Simulation summary

the Al-Cu-Ni compound Al27Cu2Ni16 (Cm, #8) (middle pair) was studied in HSE06, where its density of states within about 0.4 eV of the Fermi level equals 0.201 states/eV per atom.

Within HISS, SrAuSbSe3 (P21/m, #11) is found to have a calculated band gap of 0.00 eV.

Within PBEsol, a V_Sn^{0} center in strontium tin antimonide Sr2SnSb2 (P4/mbm, #127) (30-atom cell, from the pure elements) (remark: doubtful) is found to have a formation energy of 0.34 eV.

Within r2SCAN, a W_Sc center in Sc-Ir-Zn compound Sc4IrZn3 (P4/mmm, #123) (1 in 16) is found to have a density of states within about 0.4 eV of the Fermi level of 0.547 states/eV per atom.

Within r²SCAN+D3(BJ), I substituting for Te (next to 2 Hf and 1 Zr) in Hf3ZrS5Te3 (Pm) (1 in 6) (remark: doubtful: the moment doesn't fit the electron count, so bands are partly filled on this k-mesh) is found to have a net spin moment of the cell of 0.568 μB and a largest spin moment on one atom of 0.142 μB.

Within SevenNet-l3i5+D3(BJ) (machine-learned potential), In6Ga4As5P3Sb2 (Cm, #8) is found to have a shear modulus (Hill average) of 22.62 GPa, a Young's modulus (Hill average) of 59.78 GPa, a highest zone-centre vibration of the computed cell of 340.2 cm⁻¹, an energy of mixing from In3Ga2P4Sb and In3Ga2As4Sb in the R3m structure of -2.153 meV/atom, a Poisson's ratio (Hill average) of 0.322 and a Vickers hardness (empirical estimate) of 3.415 GPa.

Within r2SCAN, a P_Be^{0} center in sodium beryllium phosphide NaBeP (P63/mmc, #194) (54-atom cell, from the pure elements) (remark: doubtful) is found to have a formation energy of 2.27 eV.

A (101) slab of Ag-Al compound Ag6Al (I4/mmm, #139) (8.7 Å film) was studied in LDA (remark: doubtful), where its density of states within about 0.2 eV of the Fermi level equals 0.314 states/eV per atom.

Within PBEsol, a (110) slab of Hf-Pt-Pd compound Hf2Pt3Pd (P4mm, #99) (7.2 Å film) is found to have a surface energy of 1.64 J/m².

Within PBEsol, a film with its surfaces parallel to the (010) planes of lead sulfide PbS2 (about 10 Å thick, with Ge for the outermost Pb) (remark: doubtful) is found to have a work function of 4.61 eV.

Within r2SCAN, Sr2CuGe2O7 (P-421m, #113) is found to have a volume of 14.9 Å³ per atom.

the titanium gallium oxide Ti3GaO (Cmcm, #63) was studied in r2SCAN, where its lattice constant a equals 3.106 Å, its lattice constant b equals 10.51 Å, its lattice constant c equals 8.221 Å, its density equals 5.674 g/cm³, its mean distance to the nearest neighbour equals 2.210 Å and its shortest distance between two atoms equals 2.103 Å. In experiments on Ti3GaO (Cmcm), a = 3.095, b = 10.644, c = 8.321 Å (on the paper's own axes).

An Al_Ga^{0} center (site 2 of 5) in Ga5Al3Se4S4 (P3m1, #156) (48-atom cell, from the pure elements) was studied in rVV10, where its formation energy equals -0.40 eV.

Na4H4ClF7 (Cm, #8) was studied in HSE06, where its mean distance from F to its nearest neighbour equals 1.122 Å and its mean distance from Cl to its nearest neighbour equals 1.661 Å.

Within PBEsol, a neutral H interstitial in GeSiO4 (I41md) (48-atom cell, from the pure elements) (remark: doubtful: the cell isn't fully relaxed) is found to have a formation energy of 2.69 eV.

Within LDA+SOC, a (001) slab of Mg-Co compound Mg4Co (C2/c, #15) (11.7 Å film) is found to have a magnetic moment of 0.11 μB per atom.

Within PBEsol, Sn4SbP2 (R-3m, #166) is found to have a volume of 24.5 Å³ per atom.

Within PBEsol, the (110) surface of Y4RuNi3 (P4/mmm) (9.5 Å film) is found to have a work function of 3.34 eV.

A V_Pt^{0} center in Ta-Pt compound TaPt2 (Immm, #71) (27-atom cell) was studied in r2SCAN, where its mean outward shift of the defect site's first shell of neighbours equals -0.039 Å and its largest shift of a host atom equals 0.110 Å.

Within r2SCAN, AuSn (Pnma) is found to have a volume of 22.0 Å³ per atom. In the lab, AuSn (P63/mmc) shows a volume of 22.35 Å³/atom (diffraction).

A (110) slab of barium oxide Ba3O (Cmme, #67) (12.0 Å film) was studied in r2SCAN, where its density of states within about 0.2 eV of the Fermi level equals 1.097 states/eV per atom.

A Te_P center in calcium iridium nickel phosphide CaIrNiP2 (I-4m2, #119) (1 in 10) was studied in vdW-DF3-opt2, where its density of states within about 0.4 eV of the Fermi level equals 0.479 states/eV per atom.

Co3NiAu2Cu2N2 (Fmmm, #69) was studied in PBEsol, where its magnetic moment equals 0.35 μB per atom.

The (10-10) surface of Cs2LaAgI6 (P-3m1) (7.2 Å film) was studied in r2SCAN, where its calculated band gap equals 3.07 eV.